Calculated properties

We ran PET-MAD-S 1.6 (machine-learned potential) on Ca2PdGe (space group Amm2) and found that its volume is 25 Å³ per atom.
When cuprite cuprous oxide ((110) plane strained biaxially by +3%) is calculated with GGA-PBEsol, the energy relative to the unstrained cell is 2.622 meV/atom and the mean in-plane stress, positive in tension is 1.317 GPa.
We ran r²SCAN on Ge3PtSr (space group I4mm, #107) and found that its lattice constant a is 4.515 Å, its lattice constant c is 10.11 Å, its density is 8.068 g/cm³, its mean distance to the nearest neighbour is 2.665 Å, its shortest distance from Pt to its first shell of neighbours is 2.479 Å and its longest distance from Pt to its first shell of neighbours is 2.512 Å. In the lab, Ge3PtSr (I4mm) shows a = 4.486, c = 10.136 Å (X-ray powder diffraction).
When Al4N3P (space group P3m1, #156) (9 GPa) is calculated with r²SCAN, the change in volume is -5.032 %.
When Al5As2Ga2Sb5 (space group R3m, #160) is calculated with TASK, the mean electron effective mass is 0.17 electron masses.
We ran r²SCAN on MoSi5C6 (space group P3m1) and found that its volume is 11 Å³ per atom.
We ran SevenNet-0 (machine-learned potential) on Co3Ru3TaW (space group P4mm, #99) and found that its volume is 13 Å³ per atom.
When AgGa4InS4Se4 (space group P-42m, #111) is calculated with PET-OMAD-S (machine-learned potential) (remark: without LO-TO splitting), the highest zone-center phonon frequency is 328 cm⁻¹.
When Ag2AuZn (space group P4/mmm, #123) is calculated with PET-OMAD-S (machine-learned potential), the bulk modulus is 121 GPa.
When As2Ca2GaIn (space group P4mm, #99) (3 GPa) is calculated with r2SCAN-L, the density of states within about 0.2 eV of the Fermi level is 0.289 states/eV per atom.
We ran GGA-PBEsol on BiGeY (space group Cmcm, #63) (remark: without LO-TO splitting) and found that its highest zone-center phonon frequency is 182 cm⁻¹.
When CdPbTe2 (space group Pmc2_1, #26) is calculated with r²SCAN, the volume is 40 Å³ per atom.